First-principles data

According to DD-RSH-CAM with spin-orbit coupling, alpha-BiB3O6 in C2 has a calculated Eg of 6.49 eV. In experiments on it, the band gap is 4.55 eV (single crystal).

At the HSE06 hybrid DFT level, BaSeF6 in P1, No. 1 shows a calculated Eg of 6.34 eV.

According to HSE06 hybrid DFT, NaAlMo2O8 in C2/c has a calculated Eg of 5.32 eV. Experimentally, it has an optical gap of 4.5 eV (monoclinic, ceramic, diffuse reflectance).

At the HSE06 hybrid DFT level, Ba3Sn2O7 (barium tin oxide) in I4/mmm, No. 139 shows a calculated Eg of 3.63 eV.

According to DD-RSH-CAM with spin-orbit coupling, MgTeO4 in P2_1/c, No. 14 has a calculated Eg of 5.02 eV.

At the HSE06 hybrid DFT level, orthorhombic SrGe2 shows a calculated Eg of 0.77 eV.

At the r2SCANh level, Nb7Zn16AsN24 in Pm, No. 6 shows a calculated Eg of 3.13 eV.

According to GW (G₀W₀@r2SCAN), Sc2C3N6 in R-3c, No. 167 (start: r²SCAN) has a calculated Eg of 5.57 eV.

At the r2SCAN meta-GGA level, the W-Rh compound WRh7 in Cmmm, No. 65 shows a calculated Eg of 0.00 eV.

At the HSE06 hybrid DFT level, ZnWN2 in P63/mmc shows a calculated Eg of 0.96 eV.

At the HSE06 with spin-orbit coupling level, Ag3BiSe4 (silver bismuth selenide) in C2/m, No. 12 shows a calculated Eg of 0.00 eV.

According to HSE06 hybrid DFT, Rb3NaNb4(PO4)8 in P1 has a calculated Eg of 4.42 eV.

At the DD-r2SCANH with spin-orbit coupling level, SbPO4 in P2_1/m, No. 11 shows a calculated Eg of 6.71 eV.

At the HSE06 hybrid DFT level, Sr3B2S6 in C2/c, No. 15 shows a calculated Eg of 3.26 eV.

At the r2SCAN meta-GGA level, Mn31AuN32 (manganese gold nitride) in I4/mmm, No. 139 shows a calculated Eg of 0.00 eV.

According to HSE06 hybrid DFT, Pt7SnS8O32 in P-1, No. 2 has a calculated Eg of 3.48 eV.

At the r2SCAN+U level, Cr4Cu2CaBa4F28 in C2, No. 5 shows a calculated Eg of 0.31 eV.

At the r2SCANh level, BiSc7Al24N32 (bismuth scandium aluminum nitride) in Cm, No. 8 (ISPIN = 1) shows a calculated Eg of 1.80 eV.

At the HSE06 hybrid DFT level, HfOS in P4/nmm shows a calculated Eg of 1.99 eV.

At the r2SCAN meta-GGA level, Ti4WC5 in C2/m shows a calculated Eg of 0.00 eV.

According to GW (G₀W₀@r2SCAN), Zn2TaN3 in Cmc21 (start: r²SCAN) has a calculated Eg of 3.64 eV. Experimentally, Zn2TaN3 (alloy, P63mc) has a band gap of 2.4 eV (film, UV-Vis absorption).

According to HSE06 hybrid DFT, YHTe in P-6m2, No. 187 has a calculated Eg of 2.25 eV.

According to HSE06 hybrid DFT, MgGeF6 in R-3 has a calculated Eg of 8.82 eV.

At the HSE06 hybrid DFT level, chalcopyrite SnCdAs2 shows a calculated Eg of 0.21 eV. When it is measured, the band gap is 0.26 eV (chalcopyrite, 0 K).